Calculated properties

formula	symmetry	case	method	remark	result	measured
SnGe2	P3m1	neutral point defect H_{i}, periodic cell with 24 atoms	PBEsol	doubtful	density of electronic states g(E) within roughly 0.4 eV on either side of the Fermi level 0.147 states/eV per atom	-
AlGa3As2Sb2	P3m1	neutral point defect Va_{Sb} (site 2 of 2), periodic cell with 32 atoms	TPSS	-	density of electronic states g(E) within roughly 0.4 eV on either side of the Fermi level 0.099 states/eV per atom	-
B1 InN	-	-	PBEsol+D3	doubtful	density of electronic states g(E) within roughly 0.4 eV on either side of the Fermi level 0.031 states/eV per atom	-
Ru3YB2	P6/mmm	-	PBE	-	density of electronic states g(E) within roughly 0.4 eV on either side of the Fermi level 0.690 states/eV per atom	-
Ta2Si3C5	R3m	point defect Ga_{Si} (site 3 of 3), 11.1% Ga substitution	PBEsol	-	density of electronic states g(E) within roughly 0.4 eV on either side of the Fermi level 0.295 states/eV per atom	-
Hf2Sn2S3Te3Se2	Pm	-	r2SCAN+D3(BJ)	-	density of electronic states g(E) within roughly 0.4 eV on either side of the Fermi level 0.177 states/eV per atom; Hf2Sn2S3Se5–Hf2Sn2S3Te5 mixing energy (Pm endmembers as reference) 9.090 meV atom⁻¹	-
W4Ta2CN5	Cm	point defect O_{N} (site 2 of 5), 10% O substitution	PBEsol	-	density of electronic states g(E) within roughly 0.4 eV on either side of the Fermi level 0.401 states/eV per atom	-
AlB2-type ZrB2	P6/mmm	neutral point defect N_{i}, periodic cell with 24 atoms	r2SCAN	-	density of electronic states g(E) within roughly 0.4 eV on either side of the Fermi level 0.162 states/eV per atom	-
AlAg	Pm	point defect Zn_{Ag} (site 3 of 4), biaxial ε_∥ = +1.5% on (001), 12.5% Zn	PBEsol	doubtful: differences from other cells or methods may come from unequal k-meshes, smearings or other settings	density of electronic states g(E) within roughly 0.4 eV on either side of the Fermi level 0.351 states/eV per atom	-
(11-20)-oriented NiAs-type CrSb surface	-	film 6.0 angstroms in thickness	LDA	-	density of electronic states g(E) within roughly 0.4 eV on either side of the Fermi level 0.741 states/eV per atom; spin polarization near E_F 22.79 %; max. atomic spin moment m_s 3.575 Bohr magnetons	-
Si7C	P-43m	-	r2SCAN	-	density of electronic states g(E) within roughly 0.4 eV on either side of the Fermi level 0.056 states/eV per atom	-
Co	Fm-3m	-	PBE	-	density of electronic states g(E) within roughly 0.4 eV on either side of the Fermi level 1.130 states/eV per atom; spin polarization near E_F -68.39 %; Hill-averaged shear modulus G_H 105.1 GPa; Hill-averaged Young's modulus 272.1 GPa; elastic stiffness constant C11 302.1 GPa; elastic stiffness constant C12 178.8 GPa	Young's modulus = 199.7 GPa (β (fcc), 298 K), C11 = 225 GPa (298 K), C12 = 160 GPa (298 K); Co (P63/mmc): shear modulus = 80 GPa (298 K)
FeLaSi	P4/nmm	-	PBE	-	density of electronic states g(E) within roughly 0.4 eV on either side of the Fermi level 0.824 states/eV per atom	-
AlNb3C2	P63/mmc	neutral point defect Va_{Nb} (3-fold site), periodic cell with 48 atoms	PBEsol	-	density of electronic states g(E) within roughly 0.4 eV on either side of the Fermi level 0.304 states/eV per atom	-
B2 AlPd	Pm-3m	-	PBE	-	density of electronic states g(E) within roughly 0.4 eV on either side of the Fermi level 0.304 states/eV per atom	-
Rh3Hf3Si2Ge	P3	point defect As_{Si} (next to 3 Hf and 6 Rh), substituted fraction x = 1/6	LDA	-	density of electronic states g(E) within roughly 0.4 eV on either side of the Fermi level 0.576 states/eV per atom	-
SnGe3	P63mc	-	PBEsol+D3(BJ)	-	density of electronic states g(E) within roughly 0.4 eV on either side of the Fermi level 0.098 states/eV per atom	-
MoSnS2Se2	P3m1	-	LDA	-	density of electronic states g(E) within roughly 0.4 eV on either side of the Fermi level 0.257 states/eV per atom	-
ordered WSi1.5Ge0.5	Amm2	neutral point defect Va_{Ge}, periodic cell with 36 atoms	r2SCAN	-	density of electronic states g(E) within roughly 0.4 eV on either side of the Fermi level 0.290 states/eV per atom	-
ordered TiSi0.5Ge0.5	Pmma	-	PBEsol	-	density of electronic states g(E) within roughly 0.4 eV on either side of the Fermi level 0.687 states/eV per atom	-
ZnMn	Pm-3m	point defect Ni_{Mn}, 6.25% Ni substitution	PBEsol	-	density of electronic states g(E) within roughly 0.4 eV on either side of the Fermi level 0.597 states/eV per atom; spin polarization near E_F -42.53 %; net spin magnetic moment per cell 41.44 Bohr magnetons; max. atomic spin moment m_s 2.835 Bohr magnetons	-
Au5Sb	R32	point defect Bi_{Sb}, substituted fraction x = 1/4	TPSS	-	density of electronic states g(E) within roughly 0.4 eV on either side of the Fermi level 0.281 states/eV per atom	-
PdIr	P4/mmm	-	PW91	-	density of electronic states g(E) within roughly 0.4 eV on either side of the Fermi level 1.395 states/eV per atom; mixing energy relative to Pd and Ir in the Fm-3m structure 186.8 meV atom⁻¹	-
Ni3Tc	Pm-3m	-	r2SCAN	-	density of electronic states g(E) within roughly 0.4 eV on either side of the Fermi level 0.851 states/eV per atom; spin polarization near E_F 1.27 %; max. atomic spin moment m_s 1.809 Bohr magnetons	-
δ-MoN	P63mc	-	PW91	-	density of electronic states g(E) within roughly 0.4 eV on either side of the Fermi level 0.399 states/eV per atom	-
Al4CuTi	Cmmm	neutral point defect Al_{Cu}, periodic cell with 24 atoms	PBE	-	density of electronic states g(E) within roughly 0.4 eV on either side of the Fermi level 0.520 states/eV per atom	-
MoW2NbSe8	Pmm2	point defect Cl_{Se} (next to 2 Mo and 1 W), substituted fraction x = 1/16	PBE	doubtful: the average over energy may be far from the value at the Fermi level itself, and can even change the other way	density of electronic states g(E) within roughly 0.4 eV on either side of the Fermi level 0.315 states/eV per atom	-
VGe3	Pm-3n	point defect Hf_{V}, 25% Hf substitution	PBEsol	-	density of electronic states g(E) within roughly 0.4 eV on either side of the Fermi level 0.688 states/eV per atom; spin polarization near E_F -0.56 %; net spin magnetic moment per cell 5.519 Bohr magnetons; max. atomic spin moment m_s 1.555 Bohr magnetons	-
Al2NbTi3C2	P3m1	point defect Cl_{C} (next to 6 Ti), substituted fraction x = 1/8	PBEsol	-	density of electronic states g(E) within roughly 0.4 eV on either side of the Fermi level 0.422 states/eV per atom	-
Nb3CN2	P-6m2	point defect W_{Nb} (next to 3 C and 3 N), substituted fraction x = 1/12	PW91	-	density of electronic states g(E) within roughly 0.4 eV on either side of the Fermi level 0.337 states/eV per atom	-
face-centered cubic Ti	-	neutral point defect Va_{Ti}, periodic cell with 36 atoms	r2SCAN	-	density of electronic states g(E) within roughly 0.4 eV on either side of the Fermi level 1.534 states/eV per atom	-
Ga3Ge2	R-3m	-	r2SCAN	-	density of electronic states g(E) within roughly 0.4 eV on either side of the Fermi level 0.420 states/eV per atom	-